{"formula": "Mg2Ge", "sg": "No. 225", "case": "lattice fixed to that of Mg2Sn", "xc": "PET-MAD-S 1.6+D3(BJ) (machine-learned potential)", "longitudinal sound speed in the polycrystalline material [km/s]": 4.997, "speed of sound (shear waves, polycrystal) [km/s]": 3.314, "Debye characteristic temperature from elastic data [K]": 368.5, "experimental value": "unstrained Mg2Ge (Fm-3m): Debye temperature = 488 K"}
{"formula": "RbFe2O6", "sg": "No. 227", "xc": "PET-OMat-S (machine-learned potential)", "longitudinal sound speed in the polycrystalline material [km/s]": 5.849, "speed of sound (shear waves, polycrystal) [km/s]": 3.509, "Debye characteristic temperature from elastic data [K]": 485.0}
{"formula": "Mg4HfSiO8", "sg": "No. 216", "xc": "MACE-MPA-0+D3(BJ) (machine-learned potential)", "longitudinal sound speed in the polycrystalline material [km/s]": 7.232, "speed of sound (shear waves, polycrystal) [km/s]": 3.859, "Debye characteristic temperature from elastic data [K]": 584.8}
{"formula": "L12 Pd3Pt", "case": "lattice fixed to that of Pd3Fe", "xc": "MACE-MPA-0 (machine-learned potential)", "longitudinal sound speed in the polycrystalline material [km/s]": 4.666, "speed of sound (shear waves, polycrystal) [km/s]": 2.184, "Debye characteristic temperature from elastic data [K]": 298.1}
{"formula": "NbPtSi", "sg": "No. 216", "xc": "MACE-MPA-0 (machine-learned potential)", "longitudinal sound speed in the polycrystalline material [km/s]": 4.622, "speed of sound (shear waves, polycrystal) [km/s]": 1.391, "Debye characteristic temperature from elastic data [K]": 180.6}
{"formula": "IrO2", "sg": "Pa-3", "xc": "SevenNet-0 (machine-learned potential)", "longitudinal sound speed in the polycrystalline material [km/s]": 5.726, "speed of sound (shear waves, polycrystal) [km/s]": 2.799, "Debye characteristic temperature from elastic data [K]": 434.3}
{"formula": "NaCl-type ScP", "xc": "MACE-MPA-0 (machine-learned potential)", "longitudinal sound speed in the polycrystalline material [km/s]": 7.710, "speed of sound (shear waves, polycrystal) [km/s]": 4.683, "Debye characteristic temperature from elastic data [K]": 580.0}
{"formula": "cubic SrNbO3", "xc": "MACE-MPA-0 (machine-learned potential)", "longitudinal sound speed in the polycrystalline material [km/s]": 6.991, "speed of sound (shear waves, polycrystal) [km/s]": 3.679, "Debye characteristic temperature from elastic data [K]": 513.5}
{"formula": "HfN", "sg": "No. 225", "case": "lattice fixed to that of TiN", "xc": "MACE-MPA-0 (machine-learned potential)", "longitudinal sound speed in the polycrystalline material [km/s]": 7.237, "speed of sound (shear waves, polycrystal) [km/s]": 3.680, "Debye characteristic temperature from elastic data [K]": 579.2, "experimental value": "unstrained HfN (NaCl type, Fm-3m): Debye temperature = 291 K (298 K, diffraction, X-ray Debye-Waller factors)"}
{"formula": "ordered Ga0.8Al0.2As", "sg": "No. 119", "xc": "LDA", "longitudinal sound speed in the polycrystalline material [km/s]": 5.134, "speed of sound (shear waves, polycrystal) [km/s]": 2.984, "Debye characteristic temperature from elastic data [K]": 350.6}
{"formula": "L12 PdCu3", "sg": "Pm-3m", "xc": "EAM (force field)", "longitudinal sound speed in the polycrystalline material [km/s]": 4.123, "speed of sound (shear waves, polycrystal) [km/s]": 1.802, "Debye characteristic temperature from elastic data [K]": 259.9, "experimental value": "PdCu3 (Fm-3m): Debye temperature = 323 K (calorimetric, disordered)"}
{"formula": "B2 CoTi", "sg": "Pm-3m", "xc": "LDA", "remark": "doubtful", "longitudinal sound speed in the polycrystalline material [km/s]": 6.024, "speed of sound (shear waves, polycrystal) [km/s]": 2.333, "Debye characteristic temperature from elastic data [K]": 342.2, "experimental value": "Debye temperature = 400 K (from elastic constants, quoted from Siethoff)"}
{"formula": "PbSrTi2O6", "sg": "No. 225", "xc": "MACE-MPA-0+D3(BJ) (machine-learned potential)", "longitudinal sound speed in the polycrystalline material [km/s]": 6.937, "speed of sound (shear waves, polycrystal) [km/s]": 3.936, "Debye characteristic temperature from elastic data [K]": 566.2}
{"formula": "B1 ZrN", "xc": "PET-OMat-S (machine-learned potential)", "longitudinal sound speed in the polycrystalline material [km/s]": 7.554, "speed of sound (shear waves, polycrystal) [km/s]": 4.234, "Debye characteristic temperature from elastic data [K]": 610.5, "experimental value": "Debye temperature = 515 K (B1, calorimetric, computed per mole of metal atoms, not per mole of all atoms, low-temperature specific heat)"}
{"formula": "Cu3Au-type TaIr3", "xc": "PET-OMat-S (machine-learned potential)", "longitudinal sound speed in the polycrystalline material [km/s]": 5.254, "speed of sound (shear waves, polycrystal) [km/s]": 3.101, "Debye characteristic temperature from elastic data [K]": 413.8}
{"formula": "rock-salt LaS", "xc": "PET-OMAD-S (machine-learned potential)", "longitudinal sound speed in the polycrystalline material [km/s]": 4.948, "speed of sound (shear waves, polycrystal) [km/s]": 2.260, "Debye characteristic temperature from elastic data [K]": 260.4, "experimental value": "Debye temperature = 276 K (calorimetric, low-temperature specific heat)"}
{"formula": "Ag3As", "sg": "No. 221", "xc": "PET-OMAD-S (machine-learned potential)", "longitudinal sound speed in the polycrystalline material [km/s]": 3.818, "speed of sound (shear waves, polycrystal) [km/s]": 1.694, "Debye characteristic temperature from elastic data [K]": 221.3}
{"formula": "cubic LuH2", "xc": "PET-MAD-S 1.6 (machine-learned potential)", "longitudinal sound speed in the polycrystalline material [km/s]": 4.685, "speed of sound (shear waves, polycrystal) [km/s]": 3.046, "Debye characteristic temperature from elastic data [K]": 457.4, "experimental value": "Debye temperature = 361 K"}
{"formula": "Ba", "sg": "Im-3m", "xc": "PET-OMAD-S (machine-learned potential)", "longitudinal sound speed in the polycrystalline material [km/s]": 1.932, "speed of sound (shear waves, polycrystal) [km/s]": 1.179, "Debye characteristic temperature from elastic data [K]": 99.95, "experimental value": "longitudinal speed of sound = 2080 m/s (bcc, 293 K), transverse speed of sound = 1.28 km/s, Debye temperature = 110 K (bcc)"}
{"formula": "Ga2AlAs3", "sg": "No. 119", "xc": "PW91", "longitudinal sound speed in the polycrystalline material [km/s]": 5.076, "speed of sound (shear waves, polycrystal) [km/s]": 2.982, "Debye characteristic temperature from elastic data [K]": 342.9}
{"formula": "YPdSb", "sg": "F-43m", "case": "on the lattice of YNiSb", "xc": "SevenNet-l3i5+D3(BJ) (machine-learned potential)", "longitudinal sound speed in the polycrystalline material [km/s]": 4.756, "speed of sound (shear waves, polycrystal) [km/s]": 2.272, "Debye characteristic temperature from elastic data [K]": 276.9}
{"formula": "rock-salt CrN", "sg": "No. 225", "xc": "PET-OMat-S (machine-learned potential)", "remark": "not the ground state", "longitudinal sound speed in the polycrystalline material [km/s]": 7.830, "speed of sound (shear waves, polycrystal) [km/s]": 4.672, "Debye characteristic temperature from elastic data [K]": 745.9}
{"formula": "WNbMo2", "sg": "Fm-3m", "xc": "MACE-MPA-0 (machine-learned potential)", "longitudinal sound speed in the polycrystalline material [km/s]": 6.365, "speed of sound (shear waves, polycrystal) [km/s]": 3.213, "Debye characteristic temperature from elastic data [K]": 422.2}
{"formula": "LiBr", "sg": "No. 216", "xc": "PBEsol", "remark": "doubtful", "longitudinal sound speed in the polycrystalline material [km/s]": 3.139, "experimental value": "LiBr (Fm-3m): longitudinal speed of sound = 3.621 km/s (isotropic speed)"}
{"formula": "SnSiO4", "sg": "F-43m", "xc": "PBEsol", "longitudinal sound speed in the polycrystalline material [km/s]": 7.323, "speed of sound (shear waves, polycrystal) [km/s]": 2.953, "Debye characteristic temperature from elastic data [K]": 353.1}
{"formula": "zinc-blende GaBi", "xc": "SevenNet-0 (machine-learned potential)", "longitudinal sound speed in the polycrystalline material [km/s]": 2.403, "speed of sound (shear waves, polycrystal) [km/s]": 1.088, "Debye characteristic temperature from elastic data [K]": 113.7}
{"formula": "ScN", "sg": "No. 225", "case": "lattice fixed to that of InN", "xc": "MACE-MPA-0 (machine-learned potential)", "longitudinal sound speed in the polycrystalline material [km/s]": 8.934, "speed of sound (shear waves, polycrystal) [km/s]": 5.759, "Debye characteristic temperature from elastic data [K]": 801.8, "experimental value": "unstrained ScN (Fm-3m): Debye temperature = 721 K"}
{"formula": "ordered Sn0.125Ge0.875", "sg": "No. 215", "case": "lattice fixed to that of SnSi7", "xc": "PBE", "longitudinal sound speed in the polycrystalline material [km/s]": 5.189, "speed of sound (shear waves, polycrystal) [km/s]": 2.708, "Debye characteristic temperature from elastic data [K]": 321.4}
{"formula": "Co3TlN", "sg": "Pm-3m", "xc": "PET-OMat-S (machine-learned potential)", "longitudinal sound speed in the polycrystalline material [km/s]": 5.031, "speed of sound (shear waves, polycrystal) [km/s]": 2.606, "Debye characteristic temperature from elastic data [K]": 381.8}
{"formula": "LiPt3", "sg": "No. 221", "xc": "MACE-MPA-0 (machine-learned potential)", "longitudinal sound speed in the polycrystalline material [km/s]": 4.019, "speed of sound (shear waves, polycrystal) [km/s]": 2.136, "Debye characteristic temperature from elastic data [K]": 292.1}
{"formula": "cubic SrTaO3", "xc": "PET-OMAD-S (machine-learned potential)", "longitudinal sound speed in the polycrystalline material [km/s]": 5.950, "speed of sound (shear waves, polycrystal) [km/s]": 3.018, "Debye characteristic temperature from elastic data [K]": 428.6}
{"formula": "GaP", "sg": "No. 216", "case": "lattice fixed to that of InP", "xc": "GFN1-xTB (tight binding)", "longitudinal sound speed in the polycrystalline material [km/s]": 4.633, "speed of sound (shear waves, polycrystal) [km/s]": 2.996, "Debye characteristic temperature from elastic data [K]": 327.7, "experimental value": "unstrained GaP (sphalerite, F-43m): Debye temperature = 446 K"}